With r2SCAN-L, we obtain for Ti5Ge3 (#193) a magnetization M of 0.00 Bohr magnetons per atom. Measurements on MnB (Pnma) find a = 5.539, b = 2.962, c = 4.127 Å (single crystal, 295 K, single-crystal X-ray diffraction, on the paper's own axes). With AM05, we obtain for FeB-type MnB (Pnma) a lattice constant a of 5.344 Å, a unit-cell parameter b of 2.957 Å and a lattice parameter c of 4.065 Å. In experiments on TlSe (I4/mcm), the band gap is 0.74 eV. With HSE06 with spin-orbit coupling, we obtain for tetragonal TlSe (on the r2SCAN+rVV10 structure) a calculated band gap of 0.44 eV. With HSE06+D3, we obtain for A15 V3Ga (Pm-3n) an atomic volume of 13.7 Å³ per atom. With GGA-PBEsol, we obtain for Cs2PdSe8 (I41/acd) a lattice constant a of 14.868 Å and a lattice parameter c of 12.874 Å. With PBE+D3, we obtain for cubic Laves phase LaRu2 a spin moment at the La site of 0.00 Bohr magnetons and a spin moment at the Ru site of 0.00 Bohr magnetons. Measurements on NaYbS2 (R-3m) find a = 3.91, c = 20 Å (diffraction). With B3LYP, we obtain for NaYbS2 (#166) a lattice constant a of 3.976 Å and a lattice parameter c of 19.992 Å. With BEEF-vdW, we obtain for A15 Nb3Pb a magnetization M of 0.00 Bohr magnetons per atom.